Zn2MgS3 (Cc, No. 9) by DFT-LDA → energy relative to the Imm2 order -0.398 meV/atom
MoLaCsO5 (P4/nmm, No. 129), at a pressure of 6 GPa by GGA-PBE (remark: doubtful) → hole mass (harmonic mean over directions) 2.670 m_e
Pt2Cu3Al5 (P4/mmm), +1.5% biaxial strain in the (001) plane by GGA-PBE → volume 14 Å³ per atom
ScInO3 (R32) by GGA-PBE → bulk modulus 163 GPa
Sn3ZnO4 (P4mm, No. 99) by r2SCAN+D3(BJ) → calculated smallest direct gap 1.895 eV
NiCo4Mn3 (Amm2, No. 38) by revPBE → calculated band gap 0.0 eV
W4Se3Te5 (Pm, No. 6) by DFT-LDA → calculated band gap 0.0 eV
AlCo4CuSe8 (F-43m, No. 216), uniaxially strained by -1.5% along [111] by GGA-PBE (remark: doubtful: the gap is so narrow that the bands may be inverted) → hole mass (harmonic mean over directions) 0.688 m_e
Hf6C5 (C2/m, No. 12) by PET-OMat-S (machine-learned potential) (remark: without LO-TO splitting) → top optical phonon 672 cm⁻¹
InNbScC (P6_3mc, No. 186) by GGA-PBE → density of states within about 0.2 eV of the Fermi level 0.348 states/eV per atom
HfSi5N8 (Pm, No. 6) by HSE → calculated band gap 4.2 eV
WMo3Te8 (Pmm2), +1.6% biaxial strain in the (010) plane, other dimensions held by rev-vdW-DF2 → hole mass (harmonic mean over directions) 1.354 m_e, mean in-plane stress, positive in tension 2.360 GPa
LaN (Fm-3m), on the lattice of InN by GGA-PBE → mean distance to the nearest neighbour 2.354 Å, mean distance from the La site to its 6 nearest neighbours 2.354 Å
SiSn (Imm2, No. 44) by MACE-MPA-0 (machine-learned potential) → volume 27 Å³ per atom
B20 MnSi (P2_13, No. 198) by AM05 → net moment 0.5 μB per atom [observed: saturation moment per atom 0.2 μB (below Curie temperature)]
VCuOTe (P4/nmm, No. 129) by GGA-PBEsol → lattice constant a 3.589 Å, lattice constant c 9.418 Å, density 7.066 g/cm³, mean distance to the nearest neighbour 2.308 Å, shortest distance from Te to its first shell of neighbours 2.656 Å, longest distance from Te to its first shell of neighbours 2.656 Å
VInCd2O6 (C2/m, No. 12), uniaxially strained by -1% along [001] by mBJ → calculated smallest direct gap 2.302 eV
Na2MnZnSb2 (P-4m2), +3% biaxial strain in the (001) plane, other dimensions held by GGA-PBE → net moment 0.0 μB per atom
MoZrC2 (P4/mmm, No. 123) by PET-MAD-S 1.6 (machine-learned potential) → volume 12 Å³ per atom
NbTaAg2O6 (R-3, No. 148) by WC → volume 12 Å³ per atom
Al2InAs3 (P3m1, No. 156), lattice parameters set to GaAl2As3 values by GW (G0W0@PBE) → calculated smallest direct gap 2.103 eV
cubic diamond (C), -2% (001) biaxial strain by r²SCAN → volume 5 Å³ per atom [observed: unstrained C (Fd-3m): volume 5.67 Å³/atom (313 K, diffraction)]
AlFeLa2O6 (Fm-3m, No. 225), at a pressure of 2.5 GPa by PBEsol+U → largest spin moment on one atom 3.893 μB
Sn (Ia-3, No. 206) by PET-OMAD-S (machine-learned potential) → lowest optical phonon at the zone centre (negative if imaginary) 18.56 cm⁻¹
CaSrF4 (Fd-3m, No. 227) by GGA-PBEsol → density 3.848 g/cm³, mean distance to the nearest neighbour 2.391 Å, lattice constant a 11.20 Å
CdSiO3 (R32), on the lattice of ZnSiO3 by GGA-PBEsol → mean electron mass 0.35 electron masses
fcc Ni, under +2.25% shear between [110] and [001] by DFT-LDA → density of states within about 0.2 eV of the Fermi level 1.621 states/eV per atom, mean Fermi velocity 2.884 10⁵ m/s, spin polarisation near the Fermi level -78.06 %, largest spin moment on one atom 0.616 μB, energy relative to the unstrained cell 2.605 meV/atom, shear stress 3.630 GPa [observed: unstrained Ni (Fm-3m): ordered moment 0.62 μB (for Ni, neutron scattering)]
ice VIII (H2O) (I41/amd), +3.6% shear strain between [110] and [001] by PBE+D3(BJ) → hole mass (harmonic mean over directions) 3.506 m_e, energy relative to the unstrained cell 0.368 meV/atom, shear stress 0.516 GPa
ZnCdSe2 (R-3m, No. 166) by GGA-PBE → volume 21 Å³ per atom
scheelite-type TcAgO4, at a pressure of 3 GPa by BLYP → mean electron mass 1.03 electron masses
Cu2La (P6/mmm, No. 191), at a pressure of 3 GPa by GGA-PBE → density of states within about 0.2 eV of the Fermi level 0.601 states/eV per atom, mean Fermi velocity 5.386 10⁵ m/s
rutile (TiO2), uniaxially strained by +0.75% along [001] by HSE → calculated smallest direct gap 3.391 eV [observed: unstrained TiO2 (rutile, P42/mnm): smallest direct gap 3.2 eV]